## SrAl2TiO6 (R32), at 5 GPa
HSE06 results
theoretical band gap: 3.14 eV

## Li2TaNbO6 (R3), R3 order with 40% unlike pairs
LDA results
theoretical band gap: 2.36 eV

## rhombohedral potassium hexafluoroarsenate, +1.5% uniaxial strain along [11-20]
PBE results
theoretical band gap: 4.85 eV

## ScInGa2O6 (P-3m1), -2% biaxial strain in the (0001) plane
PBE results
theoretical band gap: 2.39 eV

## Mo2SSe3 (P3m1)
GFN1-xTB (tight binding) results
remark: doubtful: it relaxed to a cell whose proportions differ from the given one's by over 8%
theoretical band gap: 0.80 eV

## M'-YTaO4 (P2/c), +6.75% shear strain between [010] and [100]
HSE06@PBE results
remark: doubtful: the step to a band edge, which was taken from another method's bands, may not hold here
theoretical band gap: 5.97 eV
observed: YTaO4 (P2/c): optical gap 5.1 eV (at an unstated temperature, from absorption and luminescence, on a powder)

## RbNbO3 (Amm2), on the lattice of KNbO3
r2SCAN results
theoretical band gap: 2.28 eV

## zinc oxide (F-43m)
PBE+D3 results
theoretical band gap: 0.67 eV
observed: band gap 3.27 eV (zinc blende)

## HfZrTa3NbC6 (Cm), +0.75% uniaxial strain along [001]
r2SCAN results
theoretical band gap: 0.00 eV

## FeSi-type ruthenium monosilicide
r2SCAN results
theoretical band gap: 0.28 eV
observed: band gap 0.31 eV (activated resistivity)

## ordered Mg0.125Zn0.875O (R3m)
PBE results
theoretical band gap: 0.78 eV

## silica (P6_222), -1% biaxial strain in the (11-20) plane
HSE06@PBE results
theoretical band gap: 7.56 eV
observed: unstrained SiO2 (amorphous, fused silica): band gap 9.0 eV (298 K)

## Hf4CN3 (Pm-3m)
SCAN results
theoretical band gap: 0.00 eV

## CoNiIn2 (P4/mmm), +2% biaxial strain in the (100) plane
WC results
theoretical band gap: 0.00 eV

## In3AlP3As (Amm2), at 3 GPa
PBE results
theoretical band gap: 0.00 eV

## GeSSe, ultrathin sheet
PBE results
remark: doubtful: so small a gap may close between the k-points
theoretical band gap: 0.07 eV